Formula; Symmetry; System; Functional; Calculated band gap Eg [eV]; lab value
face-centered cubic gold; -; uniaxial strain ε = +0.75% along [111]; hybrid DFT (HSE06); 0.00; unstrained Au (Fm-3m): band gap 0 eV (a metal, no gap)
W3MoS3Se5; P3m1; at 4.5 GPa; r2SCAN+D3(BJ); 0.49; -
ordered GaSe0.5S0.5; P3m1; -; rev-vdW-DF2; 0.89; -
iron disilicide (FeSi2); P4/mmm; uniaxial strain ε = -2% along [001]; hybrid DFT (HSE06); 0.00; unstrained FeSi2 (β, Cmce): band gap 0.85 eV (direct)